DFT results

orthorhombic tantalum niobium carbide Ta2NbC3 [Immm] | DFT-PBEsol | volume 11.0 Å³/atom
alpha-cristobalite silicon dioxide | MACE-MPA-0+D3(BJ) (machine-learned potential) | volume 14.0 Å³/atom; vs experimental value: volume = 14.27 Å³/atom (296 K, diffraction)
δ-GaSe [P63mc] | SevenNet-l3i5+D3(BJ) (machine-learned potential) | volume 24.6 Å³/atom; vs experimental value: volume = 24.41 Å³/atom (diffraction)
TiNiGeSi [Pmn21] | DFT-r2SCAN | volume 13.6 Å³/atom
cubic strontium titanium tin oxide Sr2TiSnO6 [Fm-3m] | DFT-PBE | volume 13.1 Å³/atom
rosiaite (lead metaantimonate) | DFT-r2SCAN | volume 14.7 Å³/atom; vs experimental value: volume = 14.54 Å³/atom (diffraction)
germanium (Ge) | SevenNet-0 (machine-learned potential) | volume 23.8 Å³/atom; vs experimental value: volume = 22.63 Å³/atom (298 K, diffraction)
Ga5P3As2 [R3m] | DFT-PBE | volume 22.0 Å³/atom
Ni2GeSi [Pmc21] | DFT-PBEsol | volume 12.5 Å³/atom
cubic silver cadmium antimonide AgCdSb [F-43m] | DFT-PBEsol | volume 23.4 Å³/atom
monoclinic hafnium zirconium sulfide HfZrS4 [P2/m] | PBE+D3(BJ) | volume 21.6 Å³/atom
Co3Si [P63/mmc] | DFT-PBEsol | volume 10.1 Å³/atom
rock-salt RbH [Fm-3m] | PBE+D3 | volume 26.7 Å³/atom; vs experimental value: volume = 27.35 Å³/atom (298 K, diffraction)
indium(III) antimonide (InSb) | PW91 | volume 36.0 Å³/atom; vs experimental value: volume = 33.85 Å³/atom (diffraction)
In3GaAs4 [Cm] | MACE-MPA-0 (machine-learned potential) | volume 28.3 Å³/atom
tetragonal molybdenum boride Mo3B2 [P4/mbm] | MACE-MPA-0 (machine-learned potential) | volume 11.4 Å³/atom
TiVSi4 [Amm2] | PET-OMAD-S (machine-learned potential) | volume 13.3 Å³/atom
orthorhombic indium aluminum oxide InAlO3 [Imma] | DFT-PBE | volume 10.3 Å³/atom
orthorhombic SnGeTe2 [Pmn21] | rev-vdW-DF2 | volume 30.0 Å³/atom
Al6P2As3Sb [Cm] | PET-MAD-S 1.6 (machine-learned potential) | volume 23.1 Å³/atom
cubic Mo6AlPt intermetallic [Pm-3] | DFT-PBEsol | volume 15.1 Å³/atom
cubic manganese aluminum gallium carbide Mn6AlGaC2 [Fm-3m] | DFT-r2SCAN (remark: doubtful) | volume 12.5 Å³/atom
tetragonal Ba-122 [I4/mmm] | MACE-MPA-0 (machine-learned potential) | volume 19.6 Å³/atom; vs experimental value: volume = 20.43 Å³/atom (293 K, diffraction)
tetragonal vanadium niobium oxide VNbO4 [I-4m2] | DFT-PBEsol | volume 11.9 Å³/atom
orthorhombic CoNiAl2 intermetallic [Pmma] | DFT-PBEsol | volume 11.5 Å³/atom
rhombohedral iron nickel titanium oxide FeNiTi2O6 [R3] | CHGNet 0.3.0 (machine-learned potential) | volume 10.6 Å³/atom
rutile vanadium dioxide | DFT-PBEsol | volume 9.6 Å³/atom; vs experimental value: volume = 9.77 Å³/atom (diffraction)
AgCuAl [C2/m] | PET-OMat-S (machine-learned potential) | volume 15.1 Å³/atom
L11 NiCu | MACE-MPA-0 (machine-learned potential) | volume 11.4 Å³/atom
orthorhombic vanadium manganese boride VMnB2 [Amm2] | DFT-PBEsol | volume 8.4 Å³/atom
monoclinic GaIn5As2N4 [Cm] | MACE-MPA-0 (machine-learned potential) | volume 18.8 Å³/atom
cubic antiperovskite Ca3SiO | DFT (LDA) | volume 19.5 Å³/atom; vs experimental value: Ca3SiO (Pnma): volume = 20.98 Å³/atom (diffraction)